First-principles data

K2MnZr2S6 (space group C2/m) by HSE06 -> theoretical direct band gap 2.14 eV
Rb6O2BrCl (space group Cmmm, orthorhombic) by HSE06 -> theoretical direct band gap 1.84 eV, theoretical band gap with SOC 1.85 eV
C12H10N4O6 (space group C2/c) by HSE06 -> theoretical direct band gap 2.87 eV, theoretical band gap with SOC 2.87 eV
Rb2KSbCl6 (space group P21/c) by r²SCAN+rVV10 -> theoretical direct band gap 3.82 eV, theoretical band gap with SOC 3.54 eV
Hg5CsCl11 (space group C2/m, monoclinic) by HSE06 -> theoretical direct band gap 4.18 eV, theoretical band gap with SOC 3.90 eV, theoretical minimum direct band gap with spin-orbit coupling 4.15 eV
orthorhombic CaCl2 (space group Pnnm, orthorhombic) by HSE06 -> theoretical direct band gap 7.06 eV, theoretical band gap with SOC 7.03 eV; vs experimental value: band gap = 10.5 eV (single crystal, XPS and quantum yield)
CrO3 (space group Amm2, orthorhombic) by HSE06 -> theoretical direct band gap 3.47 eV, theoretical band gap with SOC 2.81 eV; vs experimental value: CrO3 (Ama2): band gap = 2.0 eV; CrO3 (phase not stated): optical gap = 2.0 eV (crystalline phase)
AgRb5O2S (space group P4/mmm, tetragonal) by HSE06 -> theoretical direct band gap 2.62 eV, theoretical band gap with SOC 2.57 eV
RuCu2Sr3O9 (space group P-3m1, trigonal) by HSE06 -> theoretical direct band gap 0.86 eV
UK2O2Br4 (space group C2/m, monoclinic) by HSE06 -> theoretical direct band gap 3.49 eV, theoretical band gap with SOC 3.17 eV, theoretical minimum direct band gap with spin-orbit coupling 3.22 eV
K7O2IBr2 (space group I4/mmm, tetragonal) by HSE06 -> theoretical direct band gap 2.19 eV, theoretical band gap with SOC 2.17 eV, theoretical minimum direct band gap with spin-orbit coupling 2.17 eV
chalcopyrite ZnGeP2 (space group I-42d, tetragonal) by GW (G₀W₀@r²SCAN) -> theoretical direct band gap 2.10 eV, quasiparticle weight at the valence band maximum 0.77, quasi-particle pole strength at the conduction band bottom 0.79, theoretical band gap with SOC 1.98 eV, theoretical minimum direct band gap with spin-orbit coupling 2.09 eV; vs experimental value: smallest direct gap = 2.34 eV (chalcopyrite, 298 K, at Gamma), band gap = 2.0 eV (single crystal, absorption edge and electroreflectance)
CdAgCsF6 (space group Imma, orthorhombic) by r2SCAN -> theoretical direct band gap 1.14 eV
bixbyite Lu2O3 by HSE06 -> theoretical direct band gap 5.36 eV, theoretical band gap with SOC 5.32 eV, theoretical minimum direct band gap with spin-orbit coupling 5.32 eV; vs experimental value: band gap = 5.5 eV, band gap = 5.8 eV (cubic)
AgN2HO6 (space group C2/c) by HSE06 -> theoretical direct band gap 4.62 eV, theoretical band gap with SOC 4.49 eV
ReY6O12 (space group R-3, rhombohedral) by HSE06 -> theoretical direct band gap 1.66 eV